Computed values

Calculations on Co₂RhIr [Cm] (uniaxially strained by -1% along [010]) with TPSS yield a magnetic moment per atom of 0.69 μB per atom.
Calculations on Li8VO6 [R-3] with PBEsol yield a magnetic moment per atom of 0.07 μB per atom.
When unstrained Bi2Mg2Eu (trigonal CaAl2Si2-type, P-3m1) is measured, the saturation moment per atom is 1.36 μB (single crystal, 2 K, SQUID magnetometry). With r2SCAN, we obtain for Bi₂Mg₂Eu [P3̄m1] ((0001) biaxial strain, ε = +2.4%) a magnetic moment per atom of 1.40 μB per atom.
Calculations on Co₄SrBa₃O₁₂ [Pm] (ferromagnetic order) with r2SCAN yield a magnetic moment per atom of 0.20 μB per atom.
With r2SCAN, we obtain for Fe₂ScSrO₅ [Pmma] a magnetic moment per atom of 0.08 μB per atom.
Calculations on InCo₂Sb [P2₁] with r2SCAN yield a magnetic moment per atom of 0.58 μB per atom.
With PBEsol, we obtain for a sheet of CrTe₂ (ΔL/L0 = +4% along the in-plane direction orthogonal to a shortest lattice vector, other dimensions clamped) a magnetic moment per atom of 0.80 μB per atom.
With r2SCAN, we obtain for Mg3FeSi2O8 [Pmc21] (+1% biaxial strain in the (001) plane) a magnetic moment per atom of 0.29 μB per atom.
With PBE, we obtain for Sr₂SbVO₆ [Pm] (uniaxially strained by +2% along [100]) (remark: doubtful: the k-mesh, or the interpolation on it, may be too coarse) a magnetic moment per atom of 0.07 μB per atom.
Calculations on Cu2FeSSe2 [P3m1] with r2SCAN yield a magnetic moment per atom of 0.44 μB per atom.
Calculations on FePtNi2 [Pmmm] with PBE yield a magnetic moment per atom of 1.11 μB per atom.
With PBE, we obtain for TiZrMn₂O₆ [R3] a magnetic moment per atom of 0.00 μB per atom.
Calculations on Cr₂VO₆ [P4̄2₁m] with r2SCAN yield a magnetic moment per atom of 0.56 μB per atom.
Calculations on KNi4Ga2 [I4/mcm] with PBE yield a magnetic moment per atom of 0.00 μB per atom.
Calculations on CoZr₂Ge₄ [Cmcm] with PBE yield a magnetic moment per atom of 0.00 μB per atom.
With LDA, we obtain for AlNi [R3̄m] (lattice fixed to that of PtAl) a magnetic moment per atom of 0.00 μB per atom.